Compound, Symmetry, System, Functional, Remark, Computed lowest direct band-gap energy E_dir [eV], measured
ordered CdSe₀.₅Te₀.₅, P3m1, -1% (11-20) biaxial strain, PW91, -, 0.264, -
MgCd₂ZnTe₄, Cm, uniaxial strain ε = -0.5% along [001], HSE06@PBE, -, 1.713, -
ordered Hf₀.₅Zr₀.₅O₂, P-4m2, "-3% [001] uniaxial strain, lateral dimensions fixed", HSE06@PBE, -, 6.113, -
SiO₂, C2/c, "+1.6% [001] uniaxial strain, lateral dimensions fixed", r2SCAN, -, 6.254, "unstrained SiO2 (P42/mnm): optical gap = 8.75 eV (single crystal, 290 K, optical absorption threshold)"
ordered Sn₀.₂₅Si₀.₇₅O₂, Cmmm, -, revTPSS, -, 3.231, -
InGaSeTe, P3m1, -, optB88-vdW, -, 0.259, -
Na2SrGeS4, I-42m, -1.5% uniaxial strain along [001], PBEsol, -, 2.460, "unstrained Na2SrGeS4 (R3c): band gap = 3.8 eV (powder, optical absorption edge)"
Mg₂CrSeO₈, Amm2, in the Mg₂CrMoO₈ lattice, LDA, -, 2.554, -
PbSi₇C₈, P3m1, -, LDA, doubtful: the gap is so narrow that the bands may be crossed or inverted, 0.805, -
TiSi3O8, Cmmm, -0.8% biaxial strain in the (100) plane, SCAN, -, 2.341, -
LiH₂OCl, Cmcm, -, PBE, -, 5.385, -
ordered Mg₀.₅Zn₀.₅O, R-3m, -, PBE0@PBE, -, 5.255, "Mg0.5Zn0.5O (alloy, P63mc): band gap = 4.5 eV (film)"
Al₂InGaO₆, P-6m2, -, HSE06@PBE, -, 3.398, -
ordered ZnS₀.₅Se₀.₅, P-4m2, -, HSE06, -, 2.626, -
ordered GeSe₀.₅Te₀.₅, Cm, +1% (010) biaxial strain, GLLB-SC, -, 1.093, -
BN, Fmm2, -, HSE06, -, 5.887, "BN (hexagonal (layered), P63/mmc): smallest direct gap = 6.42 eV (film, 300 K, photocurrent excitation spectroscopy)"
ordered W₀.₇₅Mo₀.₂₅Se₂, Pmm2, -, GFN1-xTB (tight binding), -, 1.422, -
altaite (PbTe), -, -, PBEsol0, -, 1.497, "smallest direct gap = 0.32 eV (rocksalt, 300 K)"
Cs₂AgLaCl₆, Fm-3m, -, HSEsol, -, 5.374, -
Mn₂OSe, P-4m2, "(001) biaxial strain, ε∥ = +2%, ε⊥ = 0", PBEsol, doubtful: the gap is so narrow that the bands may be crossed or inverted, 0.597, -
α-cristobalite GeO₂, -, -, PBE, -, 3.447, "GeO2 (rutile, P42/mnm): band gap = 4.68 eV"
ordered Hf₀.₇₅Ti₀.₂₅O₂, I-42m, -, HSE06, -, 5.272, -
Ba₂LaSbO₆, R-3, +1% (0001) biaxial strain, r2SCAN, -, 4.804, -
As₂Se₃, -, "isolated sheet, -1.2% in-plane uniaxial strain perpendicular to the shortest lattice vector", PBE0@PBE, -, 1.945, -